Computed values

| Formula | Symmetry | System | Theory | Remark | Result | experimental value |
|---|---|---|---|---|---|---|
| CrMoRu | Imma | - | HSE06 | - | mean density of states in a window of roughly ±0.4 eV centred on EF 0.563 states/eV per atom; arithmetic mean of the Voigt and Reuss shear moduli 121.2 GPa; Hill-averaged Young's modulus 318.4 GPa; highest phonon frequency at q = 0 for the cell used in the calculation 402.1 1/cm; energy of mixing ΔE_mix (reference states: Cr2Ru and Mo2Ru, both in space group Fd-3m) 10.62 meV per atom; Voigt-Reuss-Hill Poisson ratio ν_VRH 0.314 | - |
| Mn3Al | Fm-3m | - | PBEsol+DMFT | not the ground state | largest screened d-shell local moment in the paramagnetic phase 2.881 Bohr magnetons; largest instantaneous d-electron local moment 3.238 Bohr magnetons | - |
| KInO2 | R-3m | - | r²SCAN+D4 | - | formation energy per atom -1.85 eV atom⁻¹ | - |
| hafnium trisulfide | P2_1/m | -4.5% uniaxial strain parallel to [010] | rev-vdW-DF2 | - | V/N 19.9 Å³ per atom | - |
| ordered CdSe0.2Te0.8 | R3m | -1% (0001) biaxial strain | PET-OMat-S (machine-learned potential) | - | strain energy 1.427 meV per atom; average in-plane stress (tensile positive) -0.672 GPa | - |
| SrMg2SnSi | I4mm | - | r2SCAN | - | arithmetic mean of the Voigt and Reuss shear moduli 31.55 GPa; Hill-averaged Young's modulus 77.72 GPa; c11 97.97 GPa; c12 16.71 GPa; c13 27.66 GPa; c33 95.27 GPa | - |
| Ir4P4Te3S | R3 | -1.5% (0001) biaxial strain | r2SCAN | without LO-TO splitting | highest phonon wavenumber at q = 0 (without LO–TO splitting) 414 1/cm | - |
| NaCaAlH6 | F-43m | - | EV93 | - | hole effective mass (harmonic mean over directions) 0.667 m0 | - |
| FeAuF6 | R-3 | - | vdW-DF-C09 | - | net magnetization 0.38 Bohr magnetons per atom | - |
| MgPb2Sn3Te6 | C2/m | - | LDA | - | electron effective mass 0.18 m0 | - |
| Cu4SeO | P-43m | - | vdW-DF3-opt1 | - | V/N 17.1 Å³ per atom | - |
| TiPt2Al | Fm-3m | on the lattice of TiCu2Al | r2SCAN | - | computed band gap 0.00 eV | - |
| Cd2MgS2Te | P3m1 | - | PET-OMat-S (machine-learned potential) | - | arithmetic mean of the Voigt and Reuss shear moduli 14.16 GPa; Hill-averaged Young's modulus 38.41 GPa; c11 68.02 GPa; c12 33.24 GPa; c13 30.32 GPa; c33 77.20 GPa | - |
| Mg2Cd3SSe4 | R3m | - | r²SCAN+D3(BJ) | - | electron effective mass 0.15 m0 | - |
| scheelite-type scandium vanadate | - | - | LDA+U | - | V/N 10.0 Å³ per atom | ScVO4 (I41/amd): volume 11.72 Å³/atom (diffraction) |
| HfTiN2O | I4mm | -0.8% (110) biaxial strain | BLYP+U | - | strain energy 2.269 meV per atom; average in-plane stress (tensile positive) -2.795 GPa | - |
| Hg8S6TeSe | Pm | - | Stillinger-Weber (force field) | without LO-TO splitting | highest phonon wavenumber at q = 0 (without LO–TO splitting) 346 1/cm | - |
| Pb5S4Te | R-3m | - | SOGGA | doubtful | hole effective mass (harmonic mean over directions) 0.123 m0 | - |
| ZrFe5 | F-43m | - | r2SCAN | - | formation energy per atom -0.12 eV atom⁻¹ | - |
| Cs2ZnCl4 | I4/mmm | - | PBEsol+D3 | without LO-TO splitting | highest phonon wavenumber at q = 0 (without LO–TO splitting) 232 1/cm | - |
| IrIn2 | I4/mcm | - | r2SCAN | - | c33 172.9 GPa; c44 48.10 GPa; Voigt-Reuss-Hill Poisson ratio ν_VRH 0.311; aggregate compressional wave velocity VP 3.732 km/s; aggregate shear-wave velocity VS 1.953 km/s; Debye temperature from elastic wave velocities 239.3 K | - |
| La2AlSbTe6 | Cm | - | HSE06+D3(BJ) | - | formation energy per atom -0.92 eV atom⁻¹ | - |
| Sc3Zr2TiCo6 | Cmmm | -2.4% biaxial strain in the (001) plane | r2SCAN | doubtful | unit-cell parameter a 4.329 Å; cell length b 12.99 Å; unit-cell edge length c 6.409 Å; density 6.622 g/cc; mean NN distance 2.642 Å; shortest bond length from Ti to its first coordination sphere 2.615 Å | - |
| ZnIn2TiO6 | R3 | -4.5% uniaxial strain parallel to [0001] | vdW-DF-cx | - | computed minimum direct band gap 2.445 eV | - |